AgPS4Zn in Pna21 by r²SCAN (remark: signs depend on the cell's orientation) => e15 component of the piezoelectric stress tensor -0.10 C/m², e24 component of the piezoelectric stress tensor -0.14 C/m², e31 component of the piezoelectric stress tensor -0.13 C/m², e32 component of the piezoelectric stress tensor -0.13 C/m², e33 component of the piezoelectric stress tensor 0.18 C/m²
magnesium dititanate in P21 by HSE => ε_inf 4.28, RI 2.07, Δn 0.086, electronic zero-frequency reflectivity R(0) 0.121, electronic contribution to the polarizability 11.3 Å³ per formula unit [expt.: MgTi2O5 (Cmcm): refractive index 2.19 (at 589 nm, middle principal value)]
CrF6In2 in P-1 by r2SCAN+U => F_vib(50 K) 44 meV/atom, F_vib(100 K) 41 meV/atom, F_vib(200 K) 26 meV/atom, F_vib(298 K) 1 meV/atom, F_vib(600 K) -115 meV/atom, F_vib(1000 K) -326 meV/atom
AlBi2LiRb2 in Ibam, positive charge carriers (holes) by HSE06 + spin-orbit coupling => Seebeck coefficient (1e+18 cm⁻³ doping, 600 K) 492 μV K⁻¹, Seebeck coefficient (1e+19 cm⁻³ doping, 600 K) 304 μV K⁻¹, Seebeck coefficient (1e+20 cm⁻³ doping, 600 K) 116 μV K⁻¹, Seebeck coefficient (1e+21 cm⁻³ doping, 600 K) 53 μV K⁻¹
GeRb2S3 in C2/m, positive charge carriers (holes) by HSE06 + spin-orbit coupling => peak thermoelectric power factor per relaxation time at room temperature 8.5 ×10¹⁰ W/(m K² s), peak thermoelectric power factor per relaxation time at 600 K 13 ×10¹⁰ W/(m K² s), peak thermoelectric power factor per relaxation time at 900 K 15 ×10¹⁰ W/(m K² s)
holmium orthovanadate in I41/amd by r²SCAN => ε(0) 11 [expt.: static permittivity 13.3 (polycrystal, microwave dielectric measurement)]
cobalt antimony sulfide in P213 by r²SCAN => electron Fröhlich coupling constant 0.429, electron polaron binding energy 14 meV, polaron effective mass m*p (electron) 3.8 m_0, Fröhlich coupling constant α for holes 0.168, binding energy of the hole polaron 5.4 meV, hole-polaron mass m_pol 0.56 m_0
BiGaTe in Cm by r2SCAN and r2SCAN+rVV10 (remark: signs depend on the cell's orientation) => ionic part of the EO coefficient r11 3.53 pm/V, ionic part of the EO coefficient r31 1.46 pm/V, ionic part of the EO coefficient r13 1.20 pm/V, ionic part of the EO coefficient r62 0.19 pm/V, ionic part of the EO coefficient r51 0.77 pm/V, ionic part of the EO coefficient r23 0.36 pm/V